Calculated properties

crystal & space group & case & expt. & functional & remark & result \\
\hline
MnPt & P4/mmm & +2% biaxial strain in the (001) plane & - & RPBE & - & magnetization M 0.00 μ_B/atom \\
MnAs & #194 & starting from the wurtzite structure & saturation moment per atom 1.7 μB (NiAs type, extrapolated to 0 K, magnetization) & optB88-vdW & not the ground state & magnetization M 1.74 μ_B/atom \\
HfGeSi₄N₈ & #6 & ε_biax = -1.2% in the (001) plane & - & HSE06@PBE & - & calculated bandgap 4.10 eV \\
Sr2BiTaO6 & Amm2 & - & - & SevenNet-0 (machine-learned potential) & without LO-TO splitting & top zone-centre optical mode 803 cm^-1 \\
PtLiSb₃ & #107 & using the PtZnSb₃ cell parameters & - & PBE+D3(BJ) & doubtful & electronic DOS in a window of about ±0.2 eV centered on the Fermi energy 0.523 states/eV per atom \\
LuAuGe & #186 & +1% [0001] uniaxial strain, lateral dimensions fixed & - & MACE-MPA-0 (machine-learned potential) & - & strain energy per atom 0.635 meV atom⁻¹; longitudinal stress in uniaxial tension (+) or compression (−) 1.016 GPa \\
CdCrF₄ & #140 & sheared by +1.5% between the [110] and [001] axes & - & PBE & - & largest on-site spin moment 3.650 μ_B; strain energy per atom 0.286 meV atom⁻¹; σ_shear 0.454 GPa \\
cubic SrTiO3 & Pm-3m & - & volume 11.85 Å³/atom (diffraction) & PBE+SOC & - & volume per atom 12.3 Å3/atom \\
SnHgTeSe & - & isolated sheet, in-plane uniaxial ε = +1.5%, ⊥ shortest lattice translation, other dimensions kept constant & - & PBE & doubtful & WF 4.66 eV \\
CdZn₃Se₃Te & #8 & - & - & PBEsol & - & shortest Se–X distance (X in the first shell) 2.466 Å; longest center-to-vertex distance in the Se coordination polyhedron 2.602 Å \\
SiSn & #15 & ε_biax = -1% in the (001) plane & - & PBE & - & longest center-to-vertex distance in the Si coordination polyhedron 2.620 Å; εzz (z normal to the (001) plane) 0.853 % \\
Ag₃Cl₂Br & #187 & - & - & MS2 & doubtful & reciprocal of the direction-averaged inverse hole effective mass 1.250 m_e \\
PtNi₃Ge₄ & #6 & ε_biax = +3% in the (001) plane & - & PBE & - & cell parameter a 5.631 Å; unit-cell parameter b 3.668 Å; cell parameter along the c axis 5.768 Å; crystal density 9.225 g/cm3; mean nearest-neighbour distance 2.410 Å; shortest Ge–X distance (X in the first shell) 2.350 Å \\
Heusler MnNi₂Al & - & [001] axis strained uniaxially by -3% & - & PBEsol & - & magnetization M 1.02 μ_B/atom \\
SiS₂ & #122 & using the GeS₂ cell parameters & - & optB88-vdW & doubtful: it relaxed to a cell whose proportions differ from the given one's by over 8% & lowest zone-centre optic mode frequency (negative when imaginary) 112.8 cm^-1 \\
Ag₃Ni₂In & #187 & ε_biax = -1% in the (0001) plane & - & PBEsol & - & electronic DOS in a window of about ±0.2 eV centered on the Fermi energy 0.609 states/eV per atom; average in-plane normal stress (+ tensile, − compressive) -2.104 GPa \\